DFT results

Q: What does r²SCAN give for a neutral B interstitial in CaPt3B (space group Pm) (30-atom cell)?
A: The maximum atomic displacement in the host lattice is 0.236 angstrom.

Task: estimate the PET-OMAD-S (machine-learned potential) result for the Y-Pt-Ga compound Y2PtGa2 (space group C2/m) (remark: without LO-TO splitting).
Answer: highest-frequency Γ mode without LO–TO splitting 218 cm⁻¹

Task: estimate the HSE06 result for the (100) face of melilite-type CuBa2Ge2O7 (4.2 Å thick film).
Answer: largest single-site spin moment (m_max) 0.706 Bohr magnetons

Task: estimate the PBEsol result for the Mg-Zn-Al compound Mg3ZnAl (space group C2/m).
Answer: average volume per atom 19.8 A^3/atom

Q: What does r²SCAN give for ordered Ga0.4Al0.6N (space group R3m)?
A: The calculated max. energy gap near EF is 3.396 eV and the calculated E_gap (HOMO-LUMO) is 3.396 eV.
In experiments on Ga0.4Al0.6N (alloy, wurtzite, P63mc), the band gap is 4.72 eV (film, 295 K, optical transmission).

Q: What does TM give for the Mg-La-Cd compound MgLaCd (space group Cmcm)?
A: The formation energy from the elements is -0.20 eV/atom.

Task: estimate the HSE12s result for the (10-10) face of Pt-Pd-Au compound PtPd2Au (space group R-3m) (8.0 Å thick film) (remark: doubtful: it includes the strain energy of another functional's geometry).
Answer: surface energy γ 1.45 J m⁻²

Task: estimate the r2SCAN+D3(BJ) result for Bi4S2TeSeCl4 (space group Cm).
Answer: average volume per atom 29.7 A^3/atom

Q: What does r2SCAN+D3(BJ) give for selenium at the sulfur position (Se(S)) in LuSBr (space group Pmmn) (substituted fraction x = 1/8)?
A: The substitution energy is 0.61 eV.

Task: estimate the PBEsol result for ordered Al0.75Ga0.25N (space group I-42m).
Answer: average volume per atom 10.7 A^3/atom

Q: What does PBEsol give for Pb3STeSe (space group C2)?
A: The ΔH_mix relative to Pb3SSe2 (C2/m) and Pb3STe2 (C2/m) is 10.42 meV/atom.

Q: What does rev-vdW-DF2 give for hexagonal zinc thioindate (space group P63mc)?
A: The lattice constant a is 3.897 angstrom, the unit cell dimension c is 24.62 angstrom, the theoretical density is 4.340 g cm⁻³, the mean nearest-neighbour (NN) spacing is 2.459 angstrom and the average interlayer distance d is 12.31 angstrom.
In experiments on ZnIn2S4 (P63mc), a = 3.85, c = 24.68 Å (polytype IIb, 300 K). In experiments on ZnIn2S4 ((III)a layered polytype, R3m), the density is 4.42 g/cm³.

Task: estimate the r²SCAN result for the (010) face of Sr6SeTe5 (space group C2/m) (20.8 Å thick film).
Answer: electron affinity (EA) 2.59 eV

Q: What does r²SCAN give for Ga3PAsSb (space group P-4m2)?
A: The lattice constant a is 4.069 angstrom and the unit cell dimension c is 17.24 angstrom.

Task: estimate the PET-OMat-S (machine-learned potential) result for the (100) face of Pt-Cu compound Pt4Cu5 (space group I4/mmm) (3.9 Å thick film).
Answer: surface energy γ 1.88 J m⁻²

Q: What does PET-OMat-S (machine-learned potential) give for the (010) surface of RbVCl6 (space group C2/m) (13.8 Å film)?
A: The surface energy γ is 0.02 J m⁻².